DFT results

Li2NbBiO6 (R-3), -3% isotropic strain within the (11-20) plane | PBEsol | lattice constant c: 13.87 Å | density: 6.354 g/cm³ | mean distance to the nearest neighbour: 1.924 Å | shortest distance from O to its first shell of neighbours: 1.896 Å | longest distance from O to its first shell of neighbours: 2.098 Å | strain normal to the (11-20) plane: 2.092 %
Mn2SSe (C222), +1.12% shear strain between [001] and [100] | PBEsol | magnetic moment: 0.00 μB per atom
Ge2Si (P3m1) | GW (G₀W₀@LDA) | calculated smallest direct gap: 0.892 eV
L12 FeNi3 (Pm-3m), +2% biaxial strain in the (001) plane, other dimensions held | EAM (force field) | energy relative to the unstrained cell: 14.47 meV/atom | mean in-plane stress, positive in tension: 10.05 GPa
shandite Co3Sn2S2, in the ferromagnetic phase | PBEsol | volume: 15.0 Å³ per atom; vs experiment: Co3Sn2S2 (R-3m): volume = 15.54 Å³/atom (diffraction)
C3Si2 (R3m), +1% isotropic strain within the (0001) plane | GFN1-xTB (tight binding) | calculated smallest direct gap: 1.312 eV
β-germanium nitride (P63/m), +1.2% strain applied along the [1-100] axis | HSE06@PBE | calculated band gap: 3.55 eV
rhombohedral bismuth ferrite (R3c) | SCAN | largest spin moment on one atom: 3.957 μB; vs experiment: ordered moment = 3.8 μB (for Fe, approximate)
VSn2PtS8, 2D form, in-plane strain: +0.8%, biaxial | PBE | work function: 5.95 eV
FeCoB2 (P21/m), +4.5% strain applied along the [001] axis | PBEsol | density of states within about 0.2 eV of the Fermi level: 0.656 states/eV per atom | spin polarisation near the Fermi level: -64.80 % | largest spin moment on one atom: 1.103 μB | uniaxial stress, positive in tension: 10.60 GPa
GeSi7 (Pmm2) | LDA | volume: 19.8 Å³ per atom
Au2Ag3In5Sn2 (Cm) | PBEsol | volume: 21.7 Å³ per atom